Calculated properties

## InTi2C MAX phase
MS2 results
unit cell dimension a: 3.121 Å
lattice constant c: 14.070 Å
measured: a = 3.13, c = 14.06 Å (MAX phase)

## defect chalcopyrite HgGa2Se4 (I-4)
r2SCAN meta-GGA results
unit cell dimension a: 5.807 Å
lattice constant c: 10.852 Å
measured: a = 5.7 Å

## rock-salt BaSe
GGA-PBEsol results
bulk modulus B: 40 GPa
measured: bulk modulus = 43 GPa (high-pressure x-ray diffraction)

## cubic Ir2Ce (Fd-3m)
vdW-DF3-opt2 results
spin contribution to the Ce magnetic moment: 0.00 μ_B

## defect chalcopyrite Ga2ZnS4, on the r2SCAN structure
QSGW results
calculated E_g^dir: 4.51 eV

## monoclinic YCd4O10B3 (Cm), on the r2SCAN structure
an optimally tuned hybrid with spin-orbit coupling results
calculated band gap: 4.65 eV

## orthorhombic Ni12LaB6 (Cmc21)
HSE06+D3 results
unit cell dimension a: 9.389 Å
b: 7.258 Å
lattice constant c: 10.858 Å
measured: a = 9.598, b = 7.414, c = 11.075 Å (diffraction, on the paper's own axes)

## alpha-AlTi3C2
vdW-DF3-opt2 results
c33: 301 GPa
c44: 123 GPa
c66: 143 GPa

## sulvanite-type NbCu3Se4
r2SCANh results
E_f: -0.66 eV per atom

## Mo2S3 (P21/m)
HSEsol results
volume per atom: 15.8 Å³/atom
measured: volume = 16.48 Å³/atom (diffraction)

## CaC2-type BaC2
r2SCANh results
E_f: -0.10 eV per atom
measured: formation enthalpy = -74.9 kJ/mol (298.15 K)

## tetragonal HgF (I4/mmm)
HSE06+D3 results
calculated band gap: 2.41 eV

## AlB2-type MnB2
AM05 results
P-wave velocity: 9.42 km s⁻¹
v_T: 5.66 km s⁻¹
T_D: 949 K
measured: Debye temperature = 630 K (calorimetric, low-temperature heat capacity)

## cotunnite-type CaH2 (Pnma)
HSEsol results
volume per atom: 11.5 Å³/atom
measured: volume = 12.25 Å³/atom (150 K, diffraction)

## monoclinic ZnNa2Ge2S6 (Cc)
vdW-DF2 results
unit cell dimension a: 7.367 Å
b: 12.807 Å
lattice constant c: 11.994 Å
β angle: 101.50 °

## Gd3Ga5O12 (Ia-3d)
PBE0 results
volume per atom: 11.9 Å³/atom
measured: volume = 11.87 Å³/atom (diffraction)

## BaSO4 (Pnma)
B3LYP results
remark: of the electrons alone, at long wavelengths
refractive index: 1.61
birefringence Δn: 0.0124
measured: refractive index = 1.648 (baryte, at 589.3 nm), size of the birefringence = 0.012 (barite, at 589 nm, approximate value)

## PdPb2 (I4/mcm)
revPBE+D3 results
unit cell dimension a: 6.881 Å
lattice constant c: 5.784 Å
measured: a = 6.859, c = 5.838 Å

## cubic perovskite MnTlCl3
AM05 results
c33: 60.0 GPa
c44: 16.5 GPa
c66: 16.5 GPa

## orthorhombic ScGdS3 (Pnma)
GGA-PBEsol results
spin contribution to the Gd magnetic moment: 6.88 μ_B

## tetragonal Tl6SI4 (P4/mnc)
LAK results
E_f: -0.77 eV per atom
measured: formation enthalpy = -595.1 kJ/mol (298 K, EMF)

## B1 NaF, on the r2SCAN structure
r2SCAN with independent particles and G0W0's gap, at 589 nm results
refractive index: 1.29
birefringence Δn: 0.000
measured: refractive index = 1.33 (mean index)

## zinc-blende ZnS
AM05 results
P-wave velocity: 5.42 km s⁻¹
v_T: 2.92 km s⁻¹
T_D: 357 K
measured: longitudinal speed of sound = 5.31 km/s (sphalerite, mean value for mineral), transverse speed of sound = 2.56 km/s (sphalerite), Debye temperature = 315 K (cubic, 300 K)

## perovskite KCuF3 (I4/mcm)
revPBE+D3 results
E_f: -2.01 eV per atom